| Formula | Space group | Case | Method | Remark | Result | lab value |
|---|---|---|---|---|---|---|
| NbPdSi | P63/mmc | - | SevenNet-0 (machine-learned potential) | - | C44 57.74 GPa; polycrystalline Poisson's ratio ν (Hill average) 0.371; vL (polycrystal) 5.718 km s⁻¹; S-wave velocity of the polycrystalline material 2.589 km s⁻¹; ΘD (elastic) 350.3 K | - |
| CuLaOS | P4/nmm | - | GW (G₀W₀@r²SCAN) | - | calculated Eg (direct) 2.891 eV | band gap 3.14 eV (tetragonal, direct) |
| SnInNi2 | P4/mmm | - | HSE06 | doubtful: it includes the strain energy of another functional's geometry | formation enthalpy -0.15 eV atom⁻¹ | - |
| ZnAg2GeS4 | I-42m | - | HSE06 | - | calculated Eg (direct) 1.729 eV; hole effective mass mh* harmonically averaged over directions 0.452 mₑ | band gap 2.5 eV (tetragonal) |
| Cu3PSe4 | P-43m | - | PET-MAD-S 1.6 (machine-learned potential) | - | volume per atom 20.5 A^3/atom | Cu3PSe4 (Pmn21): volume 20.45 Å³/atom (diffraction) |
| LaAuSbH | P3m1 | - | HSE06 | - | a 4.553 Å; c lattice constant 4.645 Å; ρ_calc 9.133 g/cm3; mean nearest-neighbour (NN) spacing 2.221 Å; average distance d_avg from Sb to the 3 nearest atoms 2.734 Å | - |
| Y2TeSeF2 | C2/m | - | r²SCAN+D3(BJ)-ATM | - | hole effective mass mh* harmonically averaged over directions 0.366 mₑ; maximum zone-centre vibrational frequency of the computational cell 439.8 cm-1; ΔH_mix relative to YSeF (R-3m) and YTeF (R-3m) 9.374 meV per atom | - |
| RbNa2H3 | Immm | -0.75% uniaxial strain along [001] | r2SCAN | without LO-TO splitting | highest Γ-point phonon frequency 929 cm-1 | - |
| Mo2Ta2CN3 | Pmm2 | - | PBEsol | without LO-TO splitting | highest Γ-point phonon frequency 672 cm-1 | - |
| NbMoRuPt | Ama2 | - | HSE06 | - | formation enthalpy -0.22 eV atom⁻¹ | - |
| GaAg2CaGe | I4mm | - | MACE-MPA-0 (machine-learned potential) | - | C44 22.54 GPa; polycrystalline Poisson's ratio ν (Hill average) 0.342; vL (polycrystal) 3.596 km s⁻¹; S-wave velocity of the polycrystalline material 1.764 km s⁻¹; ΘD (elastic) 213.3 K | - |
| AlScYN3 | P3m1 | +1% [0001] uniaxial strain | PBEsol | without LO-TO splitting | highest Γ-point phonon frequency 656 cm-1 | - |
| Sn2Se2S | Pm | - | rVV10 | - | formation enthalpy -0.41 eV atom⁻¹ | - |
| Ta3Rh5 | Amm2 | - | r²SCAN+SOC | doubtful: the average over energy may be far from the value at the Fermi level itself, and can even change the other way | near-Fermi-level density of states (DOS, window half-width ≈ 0.2 eV) 0.774 states/eV per atom | - |
| VW3CN | Imm2 | - | HSE06 | - | formation enthalpy -0.23 eV atom⁻¹ | - |
| Ni3S | Cmcm | +4.5% biaxial strain in the (001) plane | OFR2 | - | near-Fermi-level density of states (DOS, window half-width ≈ 0.2 eV) 1.174 states/eV per atom | - |
| TaNb | Cmme | - | r2SCAN | - | near-Fermi-level density of states (DOS, window half-width ≈ 0.2 eV) 1.406 states/eV per atom; mean magnitude of the group velocity on the Fermi surface 4.508 10⁵ m/s; isotropically averaged Drude plasma energy 8.059 eV; direction-averaged ρλ 4.733 10⁻¹⁶ Ω m² | - |
| HfSrN2 | R-3m | using the CaHfN2 cell parameters | HSE06 | - | calculated energy gap 1.07 eV | - |
| Nb2Mg3O8 | R-3m | - | PBEsol | doubtful | hole effective mass mh* harmonically averaged over directions 2.424 mₑ | - |
| InN | F-43m | +2% [110] uniaxial strain | GFN1-xTB (tight binding) | - | elastic strain energy 1.848 meV per atom; uniaxial stress (tension positive) 1.730 GPa | - |
| Sn2ZrS5Se | P3m1 | - | rVV10 | - | hole effective mass mh* harmonically averaged over directions 0.638 mₑ; G_VRH 20.62 GPa; E_VRH 52.09 GPa; C11 116.9 GPa; C12 30.50 GPa | - |
| ordered HgSe0.75S0.25 | Amm2 | -3% [010] uniaxial strain | Stillinger-Weber (force field) | without LO-TO splitting | highest Γ-point phonon frequency 345 cm-1 | - |
| InMnAgTe3 | P1 | - | r2SCAN | doubtful | hole effective mass mh* harmonically averaged over directions 0.726 mₑ | - |
| LaSr2NaSe4 | P2/m | - | PBEsol+D3 | - | CBM effective mass 0.42 mₑ | - |
| MoNb | Cmmm | - | r2SCAN | - | volume per atom 16.7 A^3/atom | - |
| In7PSb6 | I-4m2 | - | SevenNet-0 (machine-learned potential) | - | softest optical mode frequency at q = 0 (negative if unstable) 23.44 cm-1 | - |
| wurtzite BP | - | -3.6% [0001] uniaxial strain | r2SCAN | - | calculated Eg (direct) 2.679 eV | BP (F-43m): smallest direct gap 4.25 eV (film, photo- and electroreflectance) |
| Lu6SeS12 | R-3 | - | HSE06 | doubtful: it includes the strain energy of another functional's geometry | formation enthalpy -1.59 eV atom⁻¹ | - |
| LiNbO3-type ZnGeO3 | R3c | sheared by +5.4% between the [1-100] and [11-20] axes | r2SCAN | without LO-TO splitting | highest Γ-point phonon frequency 757 cm-1 | - |
| AlNi4CuP | P4/mmm | - | PBEsol | - | bulk modulus B 196 GPa | - |
| InCd2KTe2Se2 | Fmm2 | - | MACE-MPA-0 (machine-learned potential) | - | bulk modulus B 23 GPa | - |
| LiCuGa2O4 | P-6m2 | - | WC | - | calculated energy gap 0.76 eV | - |